SCAN+rVV10 run on rhombohedral CuPt3Si6 (R-3m) finished: DOS near EF (about ±0.2 eV) = 0.202 states/eV per atom
MACE-MPA-0 (machine-learned potential) run on monoclinic Ge3Ni6Sc4Sn (Pm) finished: volume per atom = 15.6 Å³/atom
r²SCAN+D3(BJ) run on C15H7Cl2N4O2 (P21/c) finished: a-axis lattice constant = 6.659 Å, b = 10.06 Å, c-axis lattice parameter = 20.81 Å, D_calc = 1.694 g/cm^3, ⟨dNN⟩ = 1.218 Å, conventional unit-cell parameter β = 103.4 °; vs measured: a = 6.872 Å (single crystal, 293 K, single-crystal X-ray diffraction, on the paper's own axes)
r2SCAN run on tetragonal AlBa4Ga3Mg4 (I4mm), under uniaxial strain of +1.5% in the [110] direction finished: mean transverse normal strain = -0.368 %
MACE-MPA-0 (machine-learned potential) run on tetragonal GdLa3O (P4/mmm) finished: formation energy from the elements = -1.20 eV/atom
SevenNet-0+D3(BJ) (machine-learned potential) run on orthorhombic CO (carbon monoxide) (Pnma), at 0.5 GPa finished: volume per atom = 21.9 Å³/atom
r2SCAN run on trigonal O8PbS2Zn (P-3), with the lattice vectors of BaZnS2O8 finished: CBM effective mass = 0.86 m_e
r2SCAN run on Sc2GeTe (P-3m1) finished: DOS near EF (about ±0.4 eV) = 0.620 states/eV per atom, total energy with respect to the P63/mmc-ordered phase = 163.4 meV atom⁻¹
PBEsol run on orthorhombic Fe11Si (Cmmm), at 9 GPa finished: DOS near EF (about ±0.4 eV) = 0.885 states/eV per atom, spin polarization near EF = 22.38 %, largest single-site spin moment (m_max) = 2.352 Bohr magnetons
mTASK run on trigonal AlGaN2 (P3m1) finished: computed energy band gap = 3.63 eV
r2SCAN run on V5S4 (I4/m), -1.2% biaxial strain in the (100) plane finished: DOS near EF (about ±0.2 eV) = 0.576 states/eV per atom, E(ε) − E(0) = 3.264 meV atom⁻¹, half-trace of the in-plane stress tensor (compression negative) = -3.026 GPa
mBJ run on cubic Ba4LiNb3O12 (Im-3m) finished: median energy of optical transitions = 8.563 eV